Calculations on K3Ti3I14 [P-1] with r2SCAN+rVV10 yield a volume of 39.6 Å³ per atom.
Calculations on La$_{2}$AlGe$_{2}$ [Cmcm] with DFT (LDA) yield a net moment of 0.00 μB per atom.
With r2SCAN+U, we obtain for Cr2ClF5 [Pmn21] a net moment of 0.00 μB per atom.
Calculations on Ta$_{4}$VO$_{4}$ [Cmmm] with DFT-PBE yield a computed band gap of 0.00 eV.
Calculations on Fr$_{2}$CoO$_{3}$ [C2/m] with r2SCAN+U yield a volume of 23.3 Å³ per atom.
Calculations on La$_{3}$Ti$_{2}$N$_{5}$I$_{2}$ [P4mm] with r2SCANh yield an energy of formation of -1.51 eV per atom.
With r2SCAN+rVV10, we obtain for Li$_{2}$SiO$_{3}$ [Cmc2$_{1}$] a volume of 9.6 Å³ per atom. Measurements on it find a volume of 9.84 Å³/atom (diffraction).
With r2SCAN+D4, we obtain for MoBr3 [Pmmn] a net moment of 0.00 μB per atom.
With DFT-r2SCAN, we obtain for EuY$_{2}$Pt$_{2}$ [R$\bar{3}$] a largest atomic moment of 6.82 μB, a magnetisation of 0.70 T, a size of the spin polarisation at Fermi level of 35 % and a lead of parallel spins over the best other order of 17 meV per magnetic atom.
Calculations on CsRbLiI$_{3}$ [Cmcm] with DFT-HSE06 yield a computed band gap of 4.71 eV.
Calculations on TlInI$_{2}$ [Amm2] with r2SCAN+rVV10 yield a shear modulus of 9 GPa and a Young's modulus of 24 GPa.
Calculations on Gd$_{2}$Pt$_{2}$Cu$_{3}$Zn$_{5}$ [R3m] with r2SCAN+rVV10 yield a largest atomic moment of 7.05 μB, a magnetisation of 0.01 T, a size of the spin polarisation at Fermi level of 16 % and a lead of parallel spins over the best other order of -7.1 meV per magnetic atom.
With r2SCAN+U, we obtain for NiMn2F6 [P2] a volume of 12.2 Å³ per atom.
Calculations on Tb$_{3}$Mg$_{11}$Ru$_{2}$ [P4/mmm] with DFT-r2SCAN (remark: 4f levels left out) yield a computed band gap of 0.00 eV.
Calculations on Li$_{2}$InAlS$_{4}$ [I$\bar{4}$] with DD-r2SCANH with spin-orbit coupling yield a computed band gap of 4.93 eV.
With r2SCAN+U, we obtain for LiMn2ScO6 [R3] (remark: the magnetic order is undecided) a net moment of 0.60 μB per atom.
With r2SCAN+U, we obtain for Li$_{4}$Mn$_{3}$O$_{8}$ [F222] a volume of 8.6 Å³ per atom.
Calculations on Ca$_{2}$AuSb [Pnma] with r2SCAN+rVV10 yield a density of 5.96 g/cm³, an energy above competing phases of 41 meV/atom, a cohesive energy of 3.76 eV/atom and a states at Fermi level of 0.29 per eV per atom.
With DFT-r2SCAN, we obtain for LiNiSi [P4/nmm] an energy of formation of -0.36 eV per atom.
Calculations on ReGa$_{4}$ [P4/mmm] with DFT-r2SCAN yield a computed band gap of 0.00 eV.
With DFT-PBE, we obtain for Ru$_{3}$IrSi$_{2}$ [P4/mmm] a net moment of 0.00 μB per atom.
Calculations on Co(AsF$_{6}$)F$_{2}$ [P$\bar{1}$] with r2SCAN+U yield an energy of formation of -2.16 eV per atom.
Calculations on CoRuO4 [I41md] with a learned potential, which relaxed it where DFT didn't yield a volume, as a learned potential alone relaxes it of 9.44 Å³ per atom, a formation energy, as a learned potential alone relaxes it of -1.087 eV per atom and an energy above rivals, as a learned potential alone relaxes it of 13 meV per atom.
With DFT-r2SCAN, we obtain for LiBaMn$_{2}$As$_{3}$ [Pmm2] an energy of formation of -0.69 eV per atom.